Calculated properties

[PBEsol] As2AlNP2 [P3m1]: formation energy = 0.31 eV per atom
[PET-OMAD-S (machine-learned potential)] CsTlBr3 [Pm-3m], +1.5% uniaxial strain along [110]: volume = 37.6 Å³ per atom
[HSE06@PBE] Ga2O3 [Pbcn]: theoretical smallest direct gap = 3.856 eV [experiment: Ga2O3 (β, C2/m): smallest direct gap 4.9 eV (ARPES)]
[r²SCAN+rVV10] MoSTe [R3m] (remark: without LO-TO splitting): highest zone-center phonon frequency = 416 cm⁻¹
[PBEsol] rhombohedral Ni₃VLi₃O₈ [R3̄m] (remark: doubtful: it includes the strain energy of another functional's geometry): formation energy = -1.53 eV per atom
[TPSS] tetragonal Cr₂CaPAs [I4mm]: density of states within about 0.2 eV of the Fermi level = 0.851 states/eV per atom, spin polarisation near the Fermi level = 23.23 %, largest spin moment on one atom = 1.493 μB
[r²SCAN+rVV10] monoclinic VTaAl₂O₈ [Cm]: theoretical smallest direct gap = 2.546 eV
[PBEsol] MoNbN2 [P-6m2], +1.12% shear strain between [0001] and [11-20]: theoretical band gap = 0.00 eV
[PET-OMAD-S (machine-learned potential)] trigonal MoNb₂ZrN₄ [P3̄m1]: shear modulus (Hill average) = 164.2 GPa, Young's modulus (Hill average) = 414.9 GPa, elastic constant C11 = 454.4 GPa, elastic constant C12 = 177.8 GPa, elastic constant C13 = 188.6 GPa, elastic constant C33 = 644.4 GPa
[r2SCAN] hexagonal NbTi₉ [P6̄m2], +3% strain along [0001], no Poisson relaxation: mean distance to the nearest neighbour = 2.909 Å, shortest distance from Nb to its first shell of neighbours = 2.928 Å, longest distance from Nb to its first shell of neighbours = 3.035 Å
[PBEsol] rhombohedral AlYO₃ [R3̄c], uniaxial [0001] strain of -3.6% (remark: doubtful): lowest optical phonon at the zone centre (negative if imaginary) = 88.56 cm⁻¹
[PBE] hexagonal Fe₂ZrHfSi₂ [P6̄2m], same cell size and shape as HfZrRe₂Si₂: density of states within about 0.4 eV of the Fermi level = 0.673 states/eV per atom, spin polarisation near the Fermi level = 10.55 %, largest spin moment on one atom = 1.210 μB
[LDA] rhombohedral Bi₂SnP₂I₂ [R3m], under an applied pressure of 6 GPa: density of states within about 0.2 eV of the Fermi level = 0.462 states/eV per atom
[LDA] tetragonal MgO [P4₂/mnm]: elastic constant C33 = 222.5 GPa, elastic constant C44 = 46.24 GPa, Poisson's ratio (Hill average) = 0.364 [experiment: MgO (Fm-3m): Poisson's ratio 0.18 (295 K, Voigt-Reuss-Hill average of measured elastic constants)]
[RPBE] trigonal AlGa₂Sb₃ [P3m1]: elastic constant C44 = 22.53 GPa
[PBEsol] orthorhombic PdCo₂ [Cmcm], moments aligned ferromagnetically: volume = 12.1 Å³ per atom
[PBE] rhombohedral CuAg₃I₄ [R3̄m]: lattice constant a = 4.261 Å, lattice constant c = 42.38 Å, density = 6.690 g/cm³, mean distance to the nearest neighbour = 3.006 Å
[PBEsol] Ba2NiWO6 [Fm-3m]: volume = 12.8 Å³ per atom [experiment: volume 13.12 Å³/atom (diffraction)]
[SevenNet-0 (machine-learned potential)] tetragonal Al₂GaScP₄ [P4/mmm]: volume = 17.2 Å³ per atom
[HSE06@PBE] cubic BN, (001)-plane biaxial strain: +1%: theoretical band gap = 5.59 eV [experiment: unstrained BN (cubic (zincblende), F-43m): band gap 6.0 eV (indirect)]
[PBE] VMo₂S₄Se₂, atomically thin sheet (remark: doubtful: it includes the strain energy of another functional's geometry): formation energy = -0.79 eV per atom
[r²SCAN+D3(BJ)] CdMgSn2O6 [R3], +1.2% biaxial strain in the (11-20) plane: hole mass (harmonic mean over directions) = 2.292 m_e
[PBE+D3(BJ)] monoclinic GeSiO₄ [C2], under an applied pressure of 3 GPa (remark: doubtful): hole mass (harmonic mean over directions) = 3.564 m_e
[PBEsol] orthorhombic CuAgS [Cmcm] (remark: doubtful: it relaxed to a cell whose proportions differ from the given one's by over 8%; without LO-TO splitting): highest zone-center phonon frequency = 319 cm⁻¹
[PBE] PbAl2TiO6 [R32]: hole mass (harmonic mean over directions) = 1.791 m_e
[optB88-vdW] vacancy-ordered double perovskite SnCs₂Cl₆: mean electron effective mass = 0.57 electron masses
[r2SCAN] trigonal SnSiC₂ [P3m1], same cell size and shape as PbSiC₂: theoretical smallest direct gap = 1.846 eV
[PBE+D3(BJ)] monoclinic WSSe [Cm], (100)-plane biaxial strain: +0.8%: longest distance from W to its first shell of neighbours = 2.544 Å, strain normal to the (100) plane = -0.289 %
[PBEsol] orthorhombic NbVSe₄ [Cmmm], +2% equibiaxial strain in (001), other strain components zero: net magnetic moment = 0.12 μB per atom
[rev-vdW-DF2] trigonal Ti₃ZrSe₅Te₃ [P3m1] (remark: doubtful: the average over energy may be far from the value at the Fermi level itself, and can even change the other way): density of states within about 0.4 eV of the Fermi level = 0.397 states/eV per atom
[SCAN] fluorite-type Al2Cu [Fm-3m], started as I4/mmm: density of states within about 0.2 eV of the Fermi level = 0.270 states/eV per atom, mean Fermi velocity = 11.95 10⁵ m/s
[r²SCAN+D4] orthorhombic In₂O₃ [Pnma] (remark: doubtful: it includes the strain energy of another functional's geometry): formation energy = -1.71 eV per atom [experiment: In2O3 (Ia-3): formation enthalpy -1.919 eV/atom (298 K, Kubaschewski thermochemical tables)]